{"formula": "NbTiY₂Ge₂", "sg": "P4̄m2, no. 115", "xc": "HSE06", "remark": "without LO-TO splitting", "highest zone-center phonon [cm⁻¹]": 276}
{"formula": "Bi₂CsF₇", "sg": "Cmmm, no. 65", "case": "+0.75% uniaxial strain along [001]", "xc": "PET-MAD-S 1.6 (machine-learned potential)", "remark": "without LO-TO splitting", "highest zone-center phonon [cm⁻¹]": 449}
{"formula": "CdZn3S3Te", "sg": "P3m1", "xc": "PET-MAD-S 1.6 (machine-learned potential)", "remark": "without LO-TO splitting", "highest zone-center phonon [cm⁻¹]": 330}
{"formula": "CdMoN2", "sg": "P63/mmc", "xc": "HSE06", "remark": "without LO-TO splitting", "highest zone-center phonon [cm⁻¹]": 719}
{"formula": "ZrSnBr₆", "sg": "R3̄, no. 148", "xc": "PBEsol", "remark": "without LO-TO splitting", "highest zone-center phonon [cm⁻¹]": 197}
{"formula": "RaAuSeF", "sg": "P4/nmm", "case": "-1.5% biaxial strain in the (110) plane", "xc": "PBEsol", "remark": "without LO-TO splitting", "highest zone-center phonon [cm⁻¹]": 246}
{"formula": "CuLiAuPSe₄", "sg": "I4̄, no. 82", "case": "+1.5% uniaxial strain along [001]", "xc": "r²SCAN", "remark": "without LO-TO splitting", "highest zone-center phonon [cm⁻¹]": 384}
{"formula": "CuBS₂", "sg": "I4̄2d, no. 122", "xc": "r²SCAN", "remark": "without LO-TO splitting", "highest zone-center phonon [cm⁻¹]": 653}
{"formula": "Ba3SrTa2O9", "sg": "P-3m1", "case": "+2% biaxial strain in the (0001) plane, other dimensions held", "xc": "r²SCAN", "remark": "without LO-TO splitting", "highest zone-center phonon [cm⁻¹]": 813}
{"formula": "FeAlSr₆O₂", "sg": "Fm3̄m, no. 225", "xc": "PBEsol", "remark": "without LO-TO splitting", "highest zone-center phonon [cm⁻¹]": 301}
{"formula": "Hg₂ZnCdSTe₃", "sg": "Amm2, no. 38", "case": "-2.4% biaxial strain in the (001) plane, other dimensions held", "xc": "Stillinger-Weber (force field)", "remark": "without LO-TO splitting", "highest zone-center phonon [cm⁻¹]": 356}
{"formula": "Ta2Si", "sg": "I4/mcm", "case": "-1.2% uniaxial strain along [100]", "xc": "MACE-MPA-0 (machine-learned potential)", "remark": "without LO-TO splitting", "highest zone-center phonon [cm⁻¹]": 385}
{"formula": "Li₂O", "sg": "Fm3̄m, no. 225", "case": "-4.5% biaxial strain in the (110) plane", "xc": "PBEsol", "remark": "without LO-TO splitting", "highest zone-center phonon [cm⁻¹]": 616, "observed": "unstrained Li2O (antifluorite, Fm-3m): highest zone-centre phonon 520 cm⁻¹ (powder, Raman spectroscopy)"}
{"formula": "Al₂BaSiSe₆", "sg": "P1, no. 1", "case": "-1.2% biaxial strain in the (010) plane", "xc": "HSE06", "remark": "without LO-TO splitting", "highest zone-center phonon [cm⁻¹]": 451}
{"formula": "AlGa3TiO8", "sg": "Cm", "case": "at 15 GPa", "xc": "r²SCAN", "remark": "without LO-TO splitting", "highest zone-center phonon [cm⁻¹]": 883}
{"formula": "NbTaWMo", "sg": "Cmm2", "xc": "PBEsol", "remark": "without LO-TO splitting", "highest zone-center phonon [cm⁻¹]": 235}